First-principles data

| crystal | space group | functional | cell volume per atom [Å³/atom] | lab value |
|---|---|---|---|---|
| monoclinic FrAlS2 | C2/c | r2SCAN+rVV10 | 31.2 | - |
| hexagonal Ti10Sn3Sb3 | P-62m | DFT-r2SCAN | 18.9 | - |
| orthorhombic Y4Ge3Si | Pmm2 | DFT-r2SCAN | 22.5 | - |
| orthorhombic Tl2SnTeSe5 | Cmc2_1 | r2SCAN+rVV10 | 29.0 | - |
| orthorhombic zirconium titanate (ZrTiO4) | Cmmm | DFT-r2SCAN | 11.6 | - |
| triclinic C26H6F4N4S4 | P-1 | r2SCAN+rVV10 | 12.1 | volume 12.83 Å³/atom (298 K, diffraction) |
| monoclinic CaGa2Br8 | C2/m | r2SCAN+rVV10 | 32.8 | - |
| orthorhombic La8In3Sn | Pmmn | DFT-r2SCAN | 33.0 | - |